First-principles data

Compound, Space group, Case, Theory, Result, measured
WMoS4, -, "sheet, +1.5% uniaxial strain in its plane, at right angles to a shortest lattice vector, other dimensions held", PBEsol, ionization potential 5.86 eV, -
monoclinic ZrLi2O3, -, -, PBE, shortest distance from Li to its first shell of neighbours 2.057 Å; longest distance from Li to its first shell of neighbours 2.430 Å, -
trigonal CuAg2Co5, "P3m1, no. 156", -, EAM (force field), elastic constant C44 37.41 GPa; Poisson's ratio (Hill average) 0.361; longitudinal speed of sound in a polycrystal 4.703 km/s; transverse speed of sound in a polycrystal 2.192 km/s; elastic Debye temperature 313.2 K, -
monoclinic Bi3SbSeTe5, "Cm, no. 8", +2% (100) biaxial strain, PET-OMat-S+D3(BJ) (machine-learned potential), "energy relative to the unstrained cell 3.998 meV/atom; mean in-plane stress, positive in tension 1.000 GPa", -
Ni2AuGe, Fm-3m, at 3 GPa, PBEsol, volume 12.7 Å³/atom, -
alpha-cristobalite SiO2, "P4_12_12, no. 92", -, MACE-MPA-0 (machine-learned potential), energy relative to the P1 structure -39.29 meV/atom, -
hexagonal ZrNbN2, "P-6m2, no. 187", -, PBEsol, volume 11.3 Å³/atom, -
tetragonal Si2CGe, "P-4m2, no. 115", uniaxial strain ε = -1% along [110], LAK, "energy relative to the unstrained cell 1.077 meV/atom; uniaxial stress, positive in tension -2.088 GPa", -
tetragonal Zr2HF, "P-4m2, no. 115", -, PBE, volume 14.6 Å³/atom, -
hexagonal TiTaN2, "P-6m2, no. 187", -, PBEsol, formation energy -1.50 eV/atom, -
rhombohedral Al2GaScO6, "R3, no. 146", +4.5% (0001) biaxial strain, PBEsol, "energy relative to the unstrained cell 50.67 meV/atom; mean in-plane stress, positive in tension 17.74 GPa", -
monoclinic IrPt3Ge2Si2, "Pm, no. 6", -, PBEsol, density 13.31 g/cm³; mean distance to the nearest neighbour 2.440 Å; lattice constant a 5.588 Å; lattice constant b 3.627 Å; lattice constant c 6.027 Å; β of the conventional cell 90.31 °, -
trigonal Zn2MgO3, "P3m1, no. 156", -1% (0001) biaxial strain, PBEsol, lattice constant a 3.220 Å; lattice constant c 15.64 Å; density 4.803 g/cm³; mean distance to the nearest neighbour 1.963 Å; shortest distance from Zn to its first shell of neighbours 1.965 Å; longest distance from Zn to its first shell of neighbours 1.976 Å, -
trigonal TiMnPSb, "P3m1, no. 156", pressurized to 2 GPa, SevenNet-l3i5 (machine-learned potential), volume 16.2 Å³/atom, -
tetragonal MnCuAs, -, +1.5% (001) biaxial strain, MACE-MPA-0 (machine-learned potential), "energy relative to the unstrained cell 1.399 meV/atom; mean in-plane stress, positive in tension 1.037 GPa", -
tetragonal TaHfCN, "P4/mmm, no. 123", -, PBE, density of states within about 0.2 eV of the Fermi level 0.327 states/eV per atom; mean Fermi velocity 8.800 10⁵ m/s, -
tetragonal TiPbO3, -, -2% (001) biaxial strain, GW (G0W0@PBE), theoretical smallest direct gap 4.445 eV, -
Pt4Pd2Ge3, Amm2, -, PET-OMat-S (machine-learned potential), volume 15.7 Å³/atom, -
monoclinic AlGa5P3As3, "Cm, no. 8", uniaxial strain ε = +2% along [100], r²SCAN, theoretical band gap 1.47 eV, -
1T-SnSSe, -, pressurized to 2 GPa, HSE06, theoretical band gap 1.14 eV, "SnSSe (alloy, P-3m1): band gap 1.59 eV (nanostructure, diffuse reflectance)"
HfSTe, -, "freestanding sheet, strained +2% along both in-plane axes", PBE, lowest optical phonon at the zone centre (negative if imaginary) 83.33 cm⁻¹, -
hexagonal NbP, "P-6m2, no. 187", +1% (0001) biaxial strain, PBEsol, strain normal to the (0001) plane -0.751 %, -
rhombohedral PbBeSTe, "R3m, no. 160", "+2.4% strain along [11-20], no Poisson relaxation", vdW-DF-cx, mean Fermi velocity 10.64 10⁵ m/s, -
rock-salt PbSe, -, -, PBEsol, longitudinal speed of sound in a polycrystal 3.357 km/s; transverse speed of sound in a polycrystal 1.904 km/s; elastic Debye temperature 206.8 K, "longitudinal speed of sound 3220 m/s, or 3.22 km/s (NaCl type), transverse speed of sound 1760 m/s (NaCl type), Debye temperature 138 K (cubic, single crystal)"